First-principles data

Calculations on Ni₄In (space group Imma, orthorhombic) with HSE03 (remark: doubtful) yield an average volume per atom of 13.0 A^3/atom.

Calculations on La2Cu2AlGa5 (space group Amm2) (+2.4% uniaxial strain along [001]) with r2SCAN+D3(BJ)-ATM yield an average volume per atom of 19.0 A^3/atom.

Calculations on Na₂InH₅ (space group P4/mmm, tetragonal) with SCAN yield an average volume per atom of 14.5 A^3/atom.

With DFT (r2SCAN), we obtain for Cd₅HgS₄Se₂ (space group P3m1, trigonal) an average volume per atom of 26.8 A^3/atom.

Calculations on Ca₄Mn₃Zn (space group Pmm2, orthorhombic) with AM05 yield an average volume per atom of 24.5 A^3/atom.

With AM05, we obtain for TiAuNiGa (space group F-43m) an average volume per atom of 14.3 A^3/atom.

Calculations on CoVO₄ (space group Cmmm, orthorhombic) (+2% (100) biaxial strain) with DFT-PBEsol yield an average volume per atom of 9.3 A^3/atom.

With GFN1-xTB (tight binding), we obtain for GaAl2P3 (space group Cc) (+2% uniaxial strain along [100]) an average volume per atom of 22.0 A^3/atom.

Calculations on SrMnNiGe₂ (space group F222, orthorhombic) (I-4m2-ordered) with r2SCAN+rVV10 yield an average volume per atom of 18.5 A^3/atom.

As measured, IrSn (P63/mmc) at ambient pressure has a volume of 19.05 Å³/atom (diffraction). Calculations on NiAs-type IrSn (at 6 GPa) with r2SCAN+rVV10 yield an average volume per atom of 18.6 A^3/atom.

With vdW-DF3-opt2, we obtain for Sc₄Ag₂CuAl (space group R-3m, rhombohedral) an average volume per atom of 18.9 A^3/atom.

With DFT-PBEsol, we obtain for CoNi₄ (space group R-3m, rhombohedral) (-1.2% [0001] uniaxial strain) an average volume per atom of 10.3 A^3/atom.

Calculations on In₃P₂Sb (space group I4/mmm, tetragonal) (at 3 GPa) with r2SCAN-L yield an average volume per atom of 22.7 A^3/atom.

Calculations on Cu₂Al₃ (space group P-3m1, trigonal) with PET-OMat-S (machine-learned potential) yield an average volume per atom of 14.9 A^3/atom.

With EAM (force field), we obtain for Co₄Ag₃ (space group R-3m, rhombohedral) (+1.5% [11-20] uniaxial strain) an average volume per atom of 13.9 A^3/atom.

Calculations on BaAu₂BiSb (space group P2₁/m, monoclinic) with DFT-PBEsol yield an average volume per atom of 26.8 A^3/atom.